DFT results

Within r2SCAN+D4, Ni2TiIn in Fm-3m is found to have a volume of 13.8 Å^3/atom. When B6P (R-3m) is measured, the Debye temperature is 1160 K (boron carbide type, from elastic constants, sound velocities). Within HSE06 hybrid DFT, rhombohedral B6P in No. 166 is found to have a Debye temperature of 1404 K. As measured, SrCl2 (Fm-3m) has a volume of 28.30 Å³/atom (diffraction). Within PET-OMATPES (a learned potential that was trained on r2SCAN), at its own relaxed structure and not DFT's, cubic SrCl2 is found to have a volume of 28.6 Å^3/atom. tetragonal Li2PbGeS4 in No. 121 was studied in vdW-DF-cx, where its E_f equals -0.86 eV atom⁻¹.